Calculations on Mg2HfTiO6 (R3) with DFT-PBEsol yield a static εr of 21.9.
With DFT-PBEsol, we obtain for orthorhombic IrLaSr (No. 63) a density of electronic states g(E) within roughly 0.2 eV on either side of the Fermi level of 0.702 states/eV per atom, a G_Hill of 14.87 GPa, a polycrystalline Young's modulus (Hill) of 39.42 GPa, a VRH Poisson's ratio of 0.325, a speed of sound (longitudinal, polycrystalline) of 2.802 km s⁻¹ and a shear sound speed (polycrystalline) of 1.427 km s⁻¹.
With DFT (r2SCAN), we obtain for orthorhombic Cu3Co6Nb2Ta (No. 71) a bulk modulus B0 of 233 GPa.
As measured, Bi4O7 (P-1) has a = 6.725, b = 6.995, c = 7.796 Å (295 K, synchrotron and neutron powder diffraction, on the paper's own axes). With DFT (r2SCAN), we obtain for triclinic Bi4O7 (No. 2) (biaxial ε∥ = +1.5%, (100) plane) an a-axis lattice constant of 6.725 angstrom, a cell parameter along the b axis of 7.113 angstrom, a cell length c of 7.935 angstrom, a ρ of 8.967 g/cm3, an average nearest-neighbor distance ⟨dNN⟩ of 2.128 angstrom and a minimum first-shell coordination distance d_min of Bi of 2.058 angstrom.